First-principles data

* yttrium aluminum garnet (Al5O12Y3): HSEsol theoretical direct gap Eg^dir 6.20 eV; vs experimental value: band gap 8.0 eV
* chalcopyrite As2CdSi (I-42d): r2SCANh theoretical direct gap Eg^dir 1.61 eV; vs experimental value: band gap 1.6 eV
* LiCaAlF6 (P-31c): HSE06+D3 theoretical direct gap Eg^dir 10.35 eV; vs experimental value: optical gap 10.7 eV (optical absorption edge)
* beta-CdTeO3 (Pnma): r2SCAN0 theoretical direct gap Eg^dir 5.00 eV
* CaWO4 (I41/a): HSE06, corrected for spin-orbit coupling theoretical direct gap Eg^dir 5.79 eV
* Ba2SmInTe5 (Cmc21), on the r2SCAN+rVV10 structure: PBE0 (remark: 4f levels left out) theoretical direct gap Eg^dir 1.97 eV
* spinel CdCr2S4: r2SCAN+rVV10 theoretical direct gap Eg^dir 1.38 eV
* alpha-InCl (P213): r2SCAN+D4 theoretical direct gap Eg^dir 2.47 eV